Calculated properties

| formula | space group | case | method | remark | energy of formation [eV/atom] | experiment |
|---|---|---|---|---|---|---|
| Al5GaSb2As4 | P3m1, trigonal | - | DFT (PBEsol) | - | -0.3 | - |
| SnPb2CGe2 | I-4m2, tetragonal | - | DFT (PBE) | doubtful: it includes the strain energy of another functional's geometry | 0.7 | - |
| Ti2MoWFe8 | P3m1, trigonal | - | r2SCAN meta-GGA | doubtful: it includes the strain energy of another functional's geometry | 0.1 | - |
| Sc2AlN3 | P2/m, monoclinic | - | rSCAN | - | -1.9 | - |
| Zr2N2ClBr | R3m | sheet, 1 layer | r2SCAN meta-GGA | doubtful: it includes the strain energy of another functional's geometry | -2.1 | - |
| CoAuSi2 | Pmn2_1, orthorhombic | - | DFT-LDA | doubtful: it includes the strain energy of another functional's geometry | -0.2 | - |
| Sb3GaSe3STe2 | Cm, monoclinic | - | DFT-LDA | doubtful: it includes the strain energy of another functional's geometry | -0.2 | - |
| La4N3H3 | P2/m, monoclinic | - | revPBE | doubtful: it includes the strain energy of another functional's geometry | -0.9 | - |
| Sr7CaIn2Bi2 | Fmm2 | - | PBE+SOC | doubtful: it includes the strain energy of another functional's geometry | -0.6 | - |
| WGeSi | P4/mmm, tetragonal | - | DFT (PBE) | doubtful: it includes the strain energy of another functional's geometry | -0.1 | - |
| BaAlSi | P-6m2, hexagonal | - | PET-MAD-S 1.6 (machine-learned potential) | - | -0.5 | - |
| LuAlO3 | R3c, rhombohedral | - | DFT-LDA | doubtful: it includes the strain energy of another functional's geometry | -3.6 | - |
| cubic SrSi2 | - | - | DFT (PBEsol) | - | -0.4 | SrSi2 (I41/amd): formation enthalpy = -120.9 kJ/mol (298 K, Knudsen effusion mass spectrometry and weight loss) |
| Mg2CdPbF8 | I4/mmm, tetragonal | - | DFT (PBEsol) | - | -2.8 | - |
| Ge4STeSe2 | - | 2D form | DFT (PBEsol) | - | -0.1 | - |
| CaZn2Sb2 | P-3m1, trigonal | - | r2SCAN meta-GGA | doubtful: it includes the strain energy of another functional's geometry | -0.6 | - |
| Ag3AuHg4Te4I4 | Pm, monoclinic | - | PET-OMAD-S (machine-learned potential) | - | -0.2 | - |
| α-Si3N4 | - | - | SevenNet-0+D3(BJ) (machine-learned potential) | - | -1.3 | formation enthalpy = -828.7 kJ/mol (powder, 298.15 K, fluorine combustion calorimetry) |
| Sb2S3 | Pnma, orthorhombic | - | DFT-LDA | - | -0.3 | formation enthalpy = -36 kcal/mol (298 K) |
| Sn3PbSSe2Te | Pmmm, orthorhombic | - | LAK | - | -0.4 | - |
| ScLa2FeO6 | R-3, rhombohedral | - | r2SCAN+rVV10 | not the ground state | -3.3 | - |
| MgCdHgO3 | Cm, monoclinic | - | r2SCAN meta-GGA | - | -1.4 | - |
| Co3Pd | Imm2, orthorhombic | - | SevenNet-0 (machine-learned potential) | - | 0.1 | - |
| Co2HfSi2 | I4/mmm | - | DFT (PBE) | doubtful: it includes the strain energy of another functional's geometry | -0.7 | - |